DFT results

LDA predicts that CuPt-ordered Ga₂PAs(112̄0) surface (4.0-Å-thick slab) has an ionization energy of 5.03 eV.
PBE predicts that orthorhombic LiP₅(100) surface (Pna2₁) (5.2-Å-thick slab) has an ionization energy of 4.57 eV.
r²SCAN+D3(BJ) gives a two-dimensional crystal of orthorhombic MoSSe (Pnma) (4L) an ionization energy of 5.31 eV.
PBE0@PBE gives a (100) slab of YPO₄ (approximately 10 Å thick, with S on the outermost O sites) an ionization energy of 6.60 eV.
PBEsol predicts that a two-dimensional crystal of InS has an ionization energy of 6.36 eV.
HSEsol predicts that trigonal Zn₂SeTe(112̄0) surface (P3m1) (8.3-Å-thick slab) has an ionization energy of 6.10 eV.
HSE06@PBE predicts that zinc-blende SiC(110) surface (H-terminated 7.7 Å slab) has an ionization energy of 5.71 eV.
HSE06 predicts that rhombohedral Hg₄ZnTe₅(112̄0) surface (R3m) (6.8-Å-thick slab) has an ionization energy of 5.43 eV.
PBE gives a (100)-oriented surface of rutile (TiO₂) (9.2-Å-thick slab) an ionization energy of 7.73 eV. Experimentally, TiO2 (P42/mnm) has an ionisation energy of 8 eV ((110) face).
HSE06@PBE gives orthorhombic NaLiAl₂Se₄(010) surface (C222₁) (9.6-Å-thick slab) an ionization energy of 5.02 eV.
HSEsol predicts that rhombohedral InVC₂(112̄0) surface (R3m) (6.8-Å-thick slab) has an ionization energy of 4.43 eV.
r²SCAN+D3(BJ) predicts that the (0001) surface of hexagonal LaCl3 (P63/m) (6.6 Å film) has an ionization energy of 7.26 eV.
PBEsol predicts that rutile CoF₂(100) surface (6.9-Å-thick slab) has an ionization energy of 5.86 eV.
PW91 predicts that K2NiF4-type Ba₂SnO₄(001) surface (13.2-Å-thick slab) has an ionization energy of 3.76 eV.
PBE predicts that the (110) surface of α-Sn (Fd-3m) (4.6 Å film, hydrogen-capped) has an ionization energy of 4.87 eV.
PBE predicts that hexagonal CdTe(101̄0) surface (4.0-Å-thick slab) has an ionization energy of 5.37 eV. In the lab, CdTe (F-43m) shows an ionisation energy of 5.8 eV.